rev-vdW-DF2 gives trigonal Sc2Ge2Te5 (P-3m1) (P-3m1 ordered phase, 0% dissimilar pairs) an enthalpy of formation of -0.63 eV per atom.

DFT-PBEsol gives tetragonal CoNiSnSi (P4mm) (remark: doubtful) a D(E) averaged from about 0.2 eV below to about 0.2 eV above E_F of 0.534 states/eV per atom.

PBE0 predicts that wurtzite Si0.5Ge0.5 (biaxially strained by +2.4% in the (10-10) plane, cell otherwise fixed) has a calculated E_gap of 1.46 eV. Experimentally, Si0.5Ge0.5 (alloy, amorphous) has an optical gap of 1.43 eV (film, hydrogenated a-Si,Ge:H, about 50 at.% Ge, magnetron sputtered, Tauc plot).

DFT-PBEsol gives monoclinic ordered Hf0.5Zr0.5NbN2 (P2/m) (+0.8% (001) biaxial strain) a longest Hf bond length in the first coordination shell of 2.214 Å and an out-of-plane strain normal to (001) of -0.748 %.

PBE+D3(BJ) predicts that monoclinic Ga2Al4As3Sb3 (Cm) (+0.75% (100) biaxial strain) has an electron effective mass of 0.07 m0.

PET-OMat-S (machine-learned potential) predicts that tetragonal CrN (chromium nitride) (I4/mmm) ([100]–[001] shear strain: +2.4%) has a strain energy of 1.620 meV per atom and a τ_shear of 2.471 GPa.

HSE06@PBE gives P-gold(I) bromide (uniaxial [100] strain of -2.25%) a calculated E_gap of 2.34 eV.

DFT-PBE predicts that InGaAlN3 (Cm) has a calculated E_gap of 1.30 eV.

DFT-PBE gives cubic ordered Ba0.5Sr0.5Hf0.5Zr0.5O3 (F-43m) a calculated E_gap of 3.40 eV.

DFT-PBEsol gives PtCoO2 delafossite a V/N of 10.1 Å³ per atom.

DFT-HSE06 predicts that orthorhombic ordered Sn0.5Ge0.5TiO4 (Pmmm) (uniaxial [001] strain of +0.8%) has a calculated E_gap of 3.05 eV.

DFT-PBEsol predicts that ZnO (F-43m) (+1.5% uniaxial strain along [111]) has a lattice parameter a of 4.568 Å, a ρ_calc of 5.674 g/cm³, a mean nearest-neighbour (NN) spacing of 1.978 Å, a shortest center-to-vertex distance in the Zn coordination polyhedron of 1.978 Å, a longest Zn bond length in the first coordination shell of 1.979 Å and an average strain perpendicular to the loading direction of -0.462 %. In the lab, unstrained ZnO (P63mc) shows a density of 5.606 g/cm³ (bulk). In the lab, unstrained ZnO (zinc blende, F-43m) shows a = 4.463 Å.

DFT-PBEsol gives cubic Ag3NbS4 (P-43m) a V/N of 26.1 Å³ per atom.

DFT-PBEsol gives tetragonal Ni2NBr (P-4m2) (using the Ni2NCl cell parameters) a calculated E_gap of 0.00 eV.

MACE-MPA-0 (machine-learned potential) predicts that tetragonal HfMoC2 (P4/mmm) (using the TaMoC2 cell parameters) (remark: without LO-TO splitting) has a highest phonon wavenumber at q = 0 (without LO–TO splitting) of 642 1/cm.

DFT-PBEsol gives trigonal CoIr2 (P-3m1) a V/N of 13.0 Å³ per atom.

GFN1-xTB (tight binding) gives Al5P3As2 (R3m) an elastic constant C44 of 28.63 GPa.

DFT-PBE gives YZr3 (Pm-3m) a min. optical phonon freq. at Γ (imag. as negative) of 95.80 1/cm.

HSE06@PBE predicts that triclinic BiSbAs2O10 (P-1) (+1% (100) biaxial strain) has a calculated E_gap of 2.30 eV.

DFT-PBEsol gives orthorhombic ZrTiNiSi3 (Amm2) a calculated E_gap of 0.00 eV.

DFT-HSE06 gives tetragonal LiLaTi2O6 (I-42m) (pressure: 3 GPa) a calculated E_gap of 3.57 eV.

PBE+D3(BJ) gives trigonal HfSSe (P3m1) a V/N of 22.9 Å³ per atom.

DFT-PBE predicts that baddeleyite (zirconium dioxide) (biaxially strained by +1.5% in the (001) plane, cell otherwise fixed) has a calculated E_gap of 3.60 eV. When unstrained ZrO2 (P21/c) is measured, the band gap is 5.5 eV.

GFN1-xTB (tight binding) predicts that Ga2PAs (P-4m2) (on the lattice of In2PAs) has a Voigt–Reuss–Hill shear modulus of 25.43 GPa, an aggregate Young's modulus Y (VRH) of 58.39 GPa, an elastic constant C11 of 63.72 GPa, an elastic constant C12 of 6.87 GPa, an elastic constant C13 of 12.78 GPa and an elastic constant C33 of 56.59 GPa.